1. Rh (elemental rhodium): GFN1-xTB (tight binding) volume 14 Å3/atom [observed: volume = 13.75 Å³/atom (diffraction)]
2. rhombohedral AlB₂N₃ (R32), at 0.5 gigapascals: r2SCAN+rVV10 volume 10 Å3/atom
3. orthorhombic K₂TaNbO₆ (Amm2): SevenNet-l3i5 (machine-learned potential) volume 13 Å3/atom
4. monoclinic BeCd₂ZnSe₄ (Pm), biaxial ε∥ = +0.75%, (100) plane: revPBE volume 26 Å3/atom
5. tetragonal Ti₂CO₂ (I4̄m2), +3% [100] uniaxial strain: PET-MAD-S 1.6 (machine-learned potential) volume 13 Å3/atom
6. trigonal RuMo₅N₆ (P3̄m1): PBE volume 10 Å3/atom
7. tetragonal Nb₅Ge₃: CHGNet 0.3.0 (machine-learned potential) volume 17 Å3/atom
8. HgZnTe2 (R3m): MACE-MPA-0+D3(BJ) (machine-learned potential) volume 32 Å3/atom
9. hexagonal HfFe (P6̄m2): PBE volume 17 Å3/atom
10. spinel FeCr2S4 (Fd-3m), at 10 GPa: PET-OMat-S (machine-learned potential) volume 15 Å3/atom [observed: FeCr2S4 (Fd-3m) at ambient pressure: volume = 17.85 Å³/atom (diffraction)]
11. wurtzite indium monophosphide: MACE-MPA-0+D3(BJ) (machine-learned potential) volume 26 Å3/atom [observed: InP (F-43m): volume = 25.03 Å³/atom (diffraction)]
12. Ga2TeSe (P-6m2), at 3 GPa: PET-MAD-S 1.6+D3(BJ) (machine-learned potential) volume 25 Å3/atom
13. rhombohedral CdSnSb₂ (R3m), biaxial ε∥ = -4.5%, (0001) plane: SevenNet-l3i5 (machine-learned potential) volume 35 Å3/atom
14. cubic ScAg₂Mg (Fm3̄m), biaxial ε∥ = -3.6%, (110) plane: PBE volume 18 Å3/atom
15. In6GaSb7 (R3m), +0.8% biaxial strain in the (0001) plane: PBE volume 36 Å3/atom
16. orthorhombic Nd₂Mn₂SiS₈ (Cmcm): PBE volume 21 Å3/atom
17. BaSb2O6 (P-31m): revTPSS volume 16 Å3/atom [observed: volume = 15.59 Å³/atom (294 K, diffraction)]
18. trigonal ordered Ge₀.₅Si₀.₅O₂ (P3̄m1): PBE volume 19 Å3/atom
19. cubic Li₃As (trilithium arsenide) (Fm3̄m): PBEsol volume 14 Å3/atom [observed: Li3As (P63/mmc): volume = 16.27 Å³/atom (diffraction)]
20. rhombohedral GeBiSbTe₄ (R3m), -1.2% [11̄00] uniaxial strain: rev-vdW-DF2 volume 32 Å3/atom
21. hexagonal InTe (indium(II) telluride) (P6̄m2), biaxial ε∥ = +1.5%, (0001) plane: LDA volume 34 Å3/atom [observed: unstrained InTe (Fm-3m): volume = 29.22 Å³/atom (diffraction)]
22. orthorhombic Zr₃Ag₃Cd₂ (Pmm2): PBEsol volume 19 Å3/atom
23. trigonal SnHf₃Ge₄ (P3m1): PBE volume 27 Å3/atom
24. monoclinic ordered Ge₀.₆₂₅Si₀.₃₇₅ (Cm), biaxial ε∥ = +2%, (001) plane: PBEsol volume 22 Å3/atom
25. trigonal RuTiCN (P3m1): PBEsol volume 10 Å3/atom
26. monoclinic Ir₂CoNi₅Si₈ (Pm), +2% [010] uniaxial strain: r2SCAN volume 13 Å3/atom
27. Fe2Ni5 (R-3m), -0.75% biaxial strain in the (11-20) plane: PBEsol volume 11 Å3/atom
28. tetragonal CuZn₂GaS₄ (I4̄2m), -1.5% [001] uniaxial strain: PBEsol volume 19 Å3/atom [observed: unstrained CuZn2GaS4 (I-42m): volume = 19.03 Å³/atom (299 K, diffraction)]
29. tetragonal ordered InAs₀.₅Sb₀.₅ (P4̄m2): PET-OMat-S (machine-learned potential) volume 33 Å3/atom
30. layered hexagonal aluminium nitride, P63/mmc starting geometry: SCAN volume 10 Å3/atom [observed: AlN (P63mc): volume = 10.43 Å³/atom (diffraction)]
31. MnFeCo2 (P4/mmm): PET-OMat-S (machine-learned potential) volume 12 Å3/atom
32. cubic zirconium(IV) oxide: PBEsol volume 11 Å3/atom [observed: volume = 11.34 Å³/atom (diffraction)]